CdHgS2 (No. 156) was studied in r2SCAN, where its calculated lowest direct bandgap equals 0.558 eV.

Within PBE, InGaAl2S6 (No. 8) is found to have a calculated lowest direct bandgap of 2.361 eV.

Within PBEsol, SrPbCl4 (R-3m) is found to have a calculated lowest direct bandgap of 4.015 eV.

Within HSE06@PBE, GaAlN2 (No. 156) ((0001)-plane biaxial strain: -1%) is found to have a calculated lowest direct bandgap of 4.258 eV.

WMoS2Se2 (No. 187) (uniaxial strain ε = +1% along [1-100]) was studied in r²SCAN+rVV10, where its calculated lowest direct bandgap equals 0.741 eV. In experiments on WMoS2Se2 (alloy, P63/mmc), the optical gap is 1.74 eV (nanostructure, UV-Vis absorbance).

cubic K2SeBr6 (Fm-3m) was studied in r²SCAN+rVV10, where its calculated lowest direct bandgap equals 2.221 eV.

4H-ZnS (No. 186) (+1.5% (0001) biaxial strain, out-of-plane dimension fixed) was studied in LDA, where its calculated lowest direct bandgap equals 2.034 eV. When unstrained ZnS (4H, P63mc) is measured, the band gap is 3.85 eV.

Within HSE06@PBE, GeSi2N4 (P21/m) (+1% biaxial strain in the (001) plane) is found to have a calculated lowest direct bandgap of 5.051 eV.

Within HSEsol, ZrSiO4 (P2) (on the lattice of TiSiO4) is found to have a calculated lowest direct bandgap of 6.610 eV.

Within HSE06@PBE, BaCaZr2O6 (No. 121) (in the BaSrZr2O6 lattice) is found to have a calculated lowest direct bandgap of 5.485 eV.

Within HSE06@PBE, Ge2SbBiS5 (No. 156) is found to have a calculated lowest direct bandgap of 0.851 eV.

LiNbO3-type MgSiO3 (uniaxial strain ε = -0.8% along [1-100]) was studied in PBE+D3(BJ), where its calculated lowest direct bandgap equals 5.267 eV. In the lab, unstrained MgSiO3 (enstatite, Pbca) shows a band gap of 8.8 eV (300 K, normal-incidence specular reflectance).

MgZnO2 (P-4m2) (-0.8% biaxial strain in the (110) plane) was studied in WC, where its calculated lowest direct bandgap equals 1.796 eV. Experiment gives MgZnO2 (alloy, P63mc) a band gap of 4.5 eV (film).

In3AlN4 (No. 156) was studied in MS2, where its calculated lowest direct bandgap equals 0.273 eV.

TiPtS2Se2 (P2/m) (on the lattice of HfPtS2Se2) was studied in B3LYP, where its calculated lowest direct bandgap equals 1.390 eV.

Within HSE06@PBE, Ge3Si3N8 (R-3m) (+1.5% biaxial strain in the (0001) plane, other dimensions held) is found to have a calculated lowest direct bandgap of 2.734 eV.

Within PBE, PbNbAsO6 (No. 149) is found to have a calculated lowest direct bandgap of 1.256 eV.

BaSrZr2O6 (No. 225) was studied in TPSS, where its calculated lowest direct bandgap equals 3.357 eV.

Within HSE06@PBE, a sheet of MoSSe (biaxial strain ε_∥ = +1.5%) is found to have a calculated lowest direct bandgap of 1.792 eV.

Within rVV10, Ge4SSe3 (No. 6) (+3.6% strain along [100], no Poisson relaxation) is found to have a calculated lowest direct bandgap of 1.204 eV.

Within HSE06@PBE, Pb2ZrSnO6 (No. 123) is found to have a calculated lowest direct bandgap of 3.529 eV.

Within PBE0@PBE, Ga2AlP3 (No. 156) ((0001)-plane biaxial strain: -1.2%) is found to have a calculated lowest direct bandgap of 3.530 eV.

Within PBE, BaHI (No. 129) is found to have a calculated lowest direct bandgap of 2.440 eV.

Rb2PdC2 (P-3m1) (+0.75% biaxial strain in the (0001) plane) was studied in PW91, where its calculated lowest direct bandgap equals 1.516 eV. Experimentally, unstrained Rb2PdC2 (P-3m1) has a smallest direct gap of 2.77 eV (powder, diffuse reflectance).